| crystal | symmetry | system | theory | remark | result | experimental value |
|---|---|---|---|---|---|---|
| Pb2HfMgO6 | F-43m | - | AM05 | - | formation energy per atom -1.61 eV atom⁻¹ | - |
| Ag2LiPCl6 | R3 | -3% biaxial strain in the (0001) plane | HSE06+D3 | - | calculated band gap 4.39 eV | - |
| NbTa3Al4O16 | C2 | - | mBJ | - | calculated direct band gap 4.090 eV | - |
| HgZn2S2Te | I-4m2 | at 1.5 GPa | LMBJ | - | average electron effective mass 0.20 mₑ | - |
| PtRh3Al | Imm2 | - | vdW-DF-cx | - | mean atomic volume 13.9 Å^3/atom | - |
| Ru12Mo | Im-3 | +0.75% biaxial strain in the (001) plane | DFT (PBEsol) | - | mean atomic volume 14.1 Å^3/atom | - |
| D022 Pd3V | - | - | r2SCAN meta-GGA | not the ground state | mean atomic volume 14.5 Å^3/atom | volume 14.34 Å³/atom (diffraction) |
| In2Sr3O4Te2 | R-3m | at 6 GPa | r2SCAN+D3(BJ) | doubtful: it relaxed to a cell whose proportions differ from the given one's by over 8% | mean atomic volume 18.6 Å^3/atom | - |
| GaCd3Sr4 | Pmm2 | - | rVV10 | doubtful: it includes the strain energy of another functional's geometry | formation energy per atom -0.34 eV atom⁻¹ | - |
| rhombohedral AlBiO3 | R3c | -1% biaxial strain in the (10-10) plane | evGW0@PBEsol | doubtful: the step to a band edge, which was taken from another method's bands, may not hold here | calculated band gap 3.88 eV | - |
| SnZn2Ir4Fe | P4/mmm | - | HSE06 hybrid DFT | - | magnetization M 0.57 Bohr magnetons per atom | - |
| Co6MnMo | P-6m2 | - | N12 | doubtful: it includes the strain energy of another functional's geometry | formation energy per atom 0.03 eV atom⁻¹ | - |
| Co4P4Se3S | R3 | on the lattice of Rh4P4Se3S | DFT (PBEsol) | - | calculated band gap 0.65 eV | - |
| β-IrTi | Pm-3m | - | vdW-DF3-opt1 | - | average DOS within approximately ±0.2 eV of the Fermi level 1.541 states/eV per atom; mean carrier speed at the Fermi energy 3.480 10⁵ m/s | - |
| Co3PtGe4 | C2/m | - | BEEF-vdW | doubtful: it includes the strain energy of another functional's geometry | formation energy per atom -0.16 eV atom⁻¹ | - |
| In3Te4 | R-3m | +1.5% uniaxial strain along [0001] | r2SCAN+D3(BJ) | - | mean transverse strain ε_trans -0.223 % | - |
| Al2Li3La | P6/mmm | +1% uniaxial strain along [11-20], other dimensions held | r2SCAN meta-GGA | - | strain energy per atom 0.034 meV atom⁻¹; tension-positive uniaxial stress -0.013 GPa | - |
| CuVO3 | Im-3 | +1.6% biaxial strain in the (111) plane, other dimensions held | r2SCAN-L | - | average DOS within approximately ±0.4 eV of the Fermi level 0.590 states/eV per atom | - |
| MoP2 | C2/m | - | r2SCAN+SOC | - | mean atomic volume 14.6 Å^3/atom | - |
| RbLiAg2Te2 | P-3m1 | - | DFT (PBEsol) | - | formation energy per atom -0.58 eV atom⁻¹ | - |
| Ca2N2S | C2/c | at 2 GPa | SevenNet-0 (machine-learned potential) | doubtful | mean atomic volume 17.1 Å^3/atom | - |
| Sn3In2Pd3 | R-3m | - | r2SCAN+rVV10+SOC | - | average DOS within approximately ±0.2 eV of the Fermi level 0.337 states/eV per atom | - |
| Ti2V3Rh | R-3m | on the lattice of Hf2V3Rh | DFT (PBEsol) | - | B0 130 GPa | - |
| Ir5Co7 | P3m1 | - | DFT-LDA | not the ground state | average DOS within approximately ±0.4 eV of the Fermi level 1.217 states/eV per atom; spin polarization near the Fermi level -4.60 %; highest spin magnetic moment among all atomic sites 1.724 μB | - |
| GaIn3TeSe3 | R3m | -2.4% uniaxial strain along [11-20] | rev-vdW-DF2 | - | strain energy per atom 2.990 meV atom⁻¹; tension-positive uniaxial stress -1.310 GPa | - |
| monoclinic TaBiBa2O6 | - | -3% biaxial strain in the (010) plane | DFT (PBEsol) | - | average electron effective mass 0.50 mₑ | - |
| La5BaO8 | I-4 | - | r2SCAN meta-GGA | - | formation energy per atom -3.32 eV atom⁻¹ | - |
| Rh2FeTi3 | P4/mmm | - | DFT-LDA | - | average DOS within approximately ±0.2 eV of the Fermi level 0.910 states/eV per atom | - |
| Li2SnF6 | P321 | +2% biaxial strain in the (10-10) plane | r2SCAN meta-GGA | - | average electron effective mass 0.78 mₑ | - |
| Ga2Na2SeTe3 | Fmm2 | +1.2% biaxial strain in the (010) plane | DFT-LDA | doubtful: the gap is so narrow that the bands may be inverted | average electron effective mass 0.23 mₑ | - |
| PtLi3NaO4 | P1 | - | WC | doubtful: it includes the strain energy of another functional's geometry | ΔE relative to the Cm ordered structure (58% unlike pairs) 67.05 meV atom⁻¹ | - |
| C13H12N2O2 | P-1 | - | HSE06+D3 | doubtful: a label or description may not fit the structure that was computed | largest C–ligand distance in the first coordination shell 1.515 angstrom | - |